{"compound": "Co4Rh", "space_group": "I4/m, no. 87", "method": "vdW-DF-cx", "net magnetic moment μ [Bohr magnetons per atom]": 1.5}
{"compound": "Hf4Fe3Ir", "space_group": "P4/mmm, no. 123", "method": "PBEsol+SOC", "net magnetic moment μ [Bohr magnetons per atom]": 0.1}
{"compound": "CrPt3Se8", "space_group": "C2/m, no. 12", "method": "rSCAN", "net magnetic moment μ [Bohr magnetons per atom]": 0.2}
{"compound": "Gd2Mn2O7", "space_group": "C2/m, no. 12", "system": "-2.4% uniaxial strain along [100]", "method": "r²SCAN", "net magnetic moment μ [Bohr magnetons per atom]": 1.8}
{"compound": "CoMn", "space_group": "P3m1, no. 156", "method": "MS-PBEl", "net magnetic moment μ [Bohr magnetons per atom]": 0.9}
{"compound": "WMn2Zn", "space_group": "P4/mmm, no. 123", "method": "PBEsol+SOC", "net magnetic moment μ [Bohr magnetons per atom]": 0.4}
{"compound": "B19 TiAu martensite", "system": "+1.5% uniaxial strain along [010], other dimensions held", "method": "TASK", "net magnetic moment μ [Bohr magnetons per atom]": 0.8}
{"compound": "Mn4NiAl5", "space_group": "P4/mmm, no. 123", "experiment": "Ni0.2Mn0.8Al (alloy, Pm-3m): saturation moment per atom = 0.62 μB (4 K, vibrating sample magnetometry)", "method": "HLE17", "net magnetic moment μ [Bohr magnetons per atom]": 1.2}
{"compound": "Co5AlCu", "space_group": "I4mm, no. 107", "system": "on the lattice of Co5NiCu", "method": "r²SCAN", "net magnetic moment μ [Bohr magnetons per atom]": 1.1}
{"compound": "FePdNi", "space_group": "Cmcm, no. 63", "method": "GGA-PBEsol", "net magnetic moment μ [Bohr magnetons per atom]": 1.2}
{"compound": "CeAs5", "space_group": "P2_1/m, no. 11", "method": "r²SCAN", "net magnetic moment μ [Bohr magnetons per atom]": 0.1}
{"compound": "SmNiRuGe2", "space_group": "I-4m2, no. 119", "method": "HSE", "remark": "doubtful: the cell isn't fully relaxed", "net magnetic moment μ [Bohr magnetons per atom]": 1.1}
{"compound": "NiB2O4 (nickel metaborate)", "space_group": "C2/c, no. 15", "system": "spins 90° spiral", "method": "WC", "net magnetic moment μ [Bohr magnetons per atom]": 0.0}
{"compound": "GdNiBi2", "space_group": "P4/nmm, no. 129", "method": "GGA-PBEsol", "net magnetic moment μ [Bohr magnetons per atom]": 1.7}
{"compound": "TaFe", "space_group": "Pm-3m, no. 221", "system": "spins parallel", "method": "mTASK", "net magnetic moment μ [Bohr magnetons per atom]": 0.6}
{"compound": "RbCrI3", "space_group": "C2/m, no. 12", "method": "ωB97X", "net magnetic moment μ [Bohr magnetons per atom]": 0.8}
{"compound": "ZrCrSb", "space_group": "Pnma", "system": "-0.8% uniaxial strain along [010]", "method": "GGA-PBEsol", "net magnetic moment μ [Bohr magnetons per atom]": 0.0}
{"compound": "Fe8Al", "space_group": "I4/mmm, no. 139", "method": "r2SCAN-L", "net magnetic moment μ [Bohr magnetons per atom]": 1.9}
{"compound": "alpha-Sr2VO4", "space_group": "I4/mmm, no. 139", "method": "LDA", "net magnetic moment μ [Bohr magnetons per atom]": 0.1}
{"compound": "FePd2Ag", "space_group": "P4/mmm, no. 123", "method": "r2SCAN+rVV10", "remark": "doubtful: it relaxed to a cell whose proportions differ from the given one's by over 8%", "net magnetic moment μ [Bohr magnetons per atom]": 1.0}
{"compound": "Zr2Nb3CrN6", "space_group": "P3m1", "system": "spins ferromagnetic", "method": "HSE03", "net magnetic moment μ [Bohr magnetons per atom]": 0.2}
{"compound": "OsReO6", "system": "free-standing 2D crystal, +3.2% biaxial strain in its plane", "method": "LDA", "net magnetic moment μ [Bohr magnetons per atom]": 0.1}
{"compound": "In5MnPt6", "space_group": "Immm, no. 71", "method": "v2-sregTM", "net magnetic moment μ [Bohr magnetons per atom]": 0.4}
{"compound": "Ag2CoSnS4", "space_group": "I-4, no. 82", "system": "+1% biaxial strain in the (001) plane", "method": "LDA", "net magnetic moment μ [Bohr magnetons per atom]": 0.0}
{"compound": "PuAl3", "space_group": "R-3m", "system": "+3.6% uniaxial strain along [11-20]", "method": "GGA-PBEsol", "remark": "not the ground state", "net magnetic moment μ [Bohr magnetons per atom]": 1.4}
{"compound": "ZrRuMnAl", "space_group": "F-43m, no. 216", "method": "OFR2", "net magnetic moment μ [Bohr magnetons per atom]": 0.5}
{"compound": "ZrMn6AlIn3Sn2", "space_group": "P-6m2, no. 187", "system": "spins ferromagnetic", "method": "MS-PBEl", "net magnetic moment μ [Bohr magnetons per atom]": 1.1}
{"compound": "MnGeSb2O8", "space_group": "Cmmm, no. 65", "method": "rMS-RPBEl", "remark": "not the ground state", "net magnetic moment μ [Bohr magnetons per atom]": 0.4}
{"compound": "Ni7Si", "space_group": "Fm-3m, no. 225", "system": "+2.4% uniaxial strain along [111]", "method": "LDA", "net magnetic moment μ [Bohr magnetons per atom]": 0.3}
{"compound": "AmOCl (americium oxychloride)", "space_group": "P4/nmm, no. 129", "system": "+1.5% uniaxial strain along [110]", "method": "AM05+U", "net magnetic moment μ [Bohr magnetons per atom]": 2.0}
{"compound": "UCo2Si2", "space_group": "Fmmm", "system": "+3% biaxial strain in the (001) plane", "method": "GGA-PBEsol", "net magnetic moment μ [Bohr magnetons per atom]": 0.2}
{"compound": "Fe4PtNi", "space_group": "Cmmm, no. 65", "system": "+0.8% biaxial strain in the (001) plane", "method": "r²SCAN", "net magnetic moment μ [Bohr magnetons per atom]": 2.0}